Within RPBE, V2Se8I [I422] (+1.5% uniaxial strain along [110]) is found to have a volume of 29.3 Å³ per atom.
Within DFT (PBE), In4Ga2Sb3As3 [P-4m2] (+2% uniaxial strain along [110]) is found to have a lattice constant a of 4.461 Å, a lattice constant c of 18.77 Å, a density of 5.288 g/cm³, a mean distance to the nearest neighbour of 2.676 Å, a shortest distance from Sb to its first shell of neighbours of 2.697 Å and a longest distance from Sb to its first shell of neighbours of 2.833 Å.
cubic strontium titanate [Pm-3m, #221] (ε_[111] = -1.5%, uniaxial) was studied in rigid-ion Morse (force field), where its volume equals 12.0 Å³ per atom. Experiment gives unstrained SrTiO3 (Pm-3m) a volume of 11.91 Å³/atom (diffraction).
WReSe3Te [Imm2] was studied in PBE+D3(BJ), where its volume equals 21.1 Å³ per atom.
CoPtNi2 [R-3m] was studied in r2SCAN meta-GGA, where its density of states within about 0.2 eV of the Fermi level equals 1.051 states/eV per atom, its mean Fermi velocity equals 3.518 10⁵ m/s, its spin polarisation near the Fermi level equals -72.02 % and its largest spin moment on one atom equals 1.975 μB.
Y2PdInGe4 [P4/mmm, #123] was studied in PET-OMAD-S (machine-learned potential), where its shear modulus (Hill average) equals 23.71 GPa, its Young's modulus (Hill average) equals 65.03 GPa, its elastic constant C11 equals 107.3 GPa, its elastic constant C12 equals 80.55 GPa, its elastic constant C13 equals 60.38 GPa and its elastic constant C33 equals 141.6 GPa.
Within PET-OMAD-S+D3(BJ) (machine-learned potential), tetragonal copper(I) iodide (ε_[110] = +1%, uniaxial) is found to have a lowest optical phonon at the zone centre (negative if imaginary) of 26.56 cm⁻¹.
Sn2GeSeTe2 [P3m1, #156] was studied in DFT (PBEsol), where its computed smallest direct gap equals 0.197 eV.
Within rigid-ion Morse (force field), lithium disilicate [Ccc2, #37] (+3% (001) biaxial strain, out-of-plane dimension fixed) is found to have an energy relative to the unstrained cell of 12.31 meV/atom and a mean in-plane stress, positive in tension of 5.116 GPa.
Within DFT (PBEsol), Ti3N2O3 [Cmcm, #63] (at the lattice parameters of Zr3N2O3) is found to have a computed band gap of 1.88 eV.
CoCu2In [P4mm, #99] was studied in WC, where its computed band gap equals 0.00 eV.
Within PET-OMAD-S (machine-learned potential), BeCdNCl [P3m1, #156] is found to have a formation energy of -0.34 eV per atom.
Within DFT-LDA, ordered AlSe0.5S0.5 [P-6m2, #187] (+1.5% equibiaxial strain in (0001)) is found to have an electron effective mass of 0.66 electron masses.
YNi2Al3 [P6/mmm, #191] was studied in DFT-LDA, where its density of states within about 0.4 eV of the Fermi level equals 0.480 states/eV per atom.
WTa3Se4Te4 [P3m1, #156] (ε_[0001] = +0.5%, uniaxial) was studied in rVV10, where its volume equals 25.3 Å³ per atom.
NbMo2CN2 [P-6m2, #187] (+1% equibiaxial strain in (11-20)) was studied in DFT-LDA, where its density of states within about 0.2 eV of the Fermi level equals 0.298 states/eV per atom.
Within GFN1-xTB (tight binding), VMo3S6Se2 [Pm] (remark: doubtful: it relaxed to a cell whose proportions differ from the given one's by over 8%) is found to have a density of states within about 0.4 eV of the Fermi level of 0.473 states/eV per atom, a shear modulus (Hill average) of 19.38 GPa, a Young's modulus (Hill average) of 51.23 GPa and a Poisson's ratio (Hill average) of 0.321.
Sm2Mn10Ir [I4/mmm, #139] was studied in DFT (PBE), where its lattice constant a equals 4.086 Å and its lattice constant c equals 25.02 Å.
Within DFT (PBE), MnCo [R-3m, #166] (+2% strain along [11-20], no Poisson relaxation) is found to have a density of states within about 0.4 eV of the Fermi level of 1.635 states/eV per atom, a spin polarisation near the Fermi level of 6.58 %, a largest spin moment on one atom of 0.760 μB, an energy relative to the unstrained cell of 4.746 meV/atom and a uniaxial stress, positive in tension of 7.486 GPa.
PtNi3Al4 [Pm, #6] (+3% strain along [010], no Poisson relaxation) was studied in SevenNet-0 (machine-learned potential), where its energy relative to the unstrained cell equals 7.813 meV/atom and its uniaxial stress, positive in tension equals 6.326 GPa.
Within MACE-MPA-0 (machine-learned potential), galena (PbS) [Fm-3m] is found to have a volume of 27.3 Å³ per atom. Experimentally, it has a volume of 26.15 Å³/atom (diffraction).
Li2Be2CTe [P4mm, #99] (P = 20 GPa) was studied in DFT (PBE), where its computed band gap equals 0.00 eV.
CaHgAs [P63/mmc, #194] was studied in DFT (PBE), where its density of states within about 0.2 eV of the Fermi level equals 0.410 states/eV per atom.
Within PET-MAD-S 1.6 (machine-learned potential), ordered Zr0.25Ti0.75Si2 [Amm2, #38] is found to have a volume of 14.8 Å³ per atom.
Li2CoCl4 [Cmmm, #65] (ε_[010] = +1%, uniaxial) was studied in LDA (VWN)+U, where its magnetic moment equals 0.43 μB per atom. Experimentally, unstrained Li2CoCl4 (Cmmm) has a saturation moment per atom of 0.34 μB (powder, in a saturating field, 2.5 K, SQUID magnetisation at 70 kOe).
Within MACE-MPA-0 (machine-learned potential), Sr2ScTaO6 [P4/mmm, #123] is found to have a formation energy of -3.30 eV per atom.
rock-salt TiN [Fm-3m] was studied in AM05, where its bulk modulus equals 300 GPa. In experiments on it, the bulk modulus is 318 GPa (rock-salt).
Within PET-OMAD-S (machine-learned potential), TaVSi4 [P2, #3] is found to have a volume of 13.4 Å³ per atom.
Within DFT (PBEsol), CrNiAs [P-62m] (-1.2% biaxial strain in the (0001) plane) is found to have a volume of 12.7 Å³ per atom. Experimentally, unstrained CrNiAs (P-62m) has a volume of 13.09 Å³/atom (diffraction).
SnSi2Ge3 [I-4m2, #119] (+1.5% equibiaxial strain in (001)) was studied in r2SCAN meta-GGA (remark: without LO-TO splitting), where its highest zone-center phonon equals 383 cm⁻¹.
YZrFe2Co2 [Imm2, #44] was studied in DFT (PBE), where its formation energy equals -0.20 eV per atom.
ordered Hf0.5Zr0.5Ge [P4/mmm, #123] was studied in DFT-LDA, where its volume equals 19.1 Å³ per atom.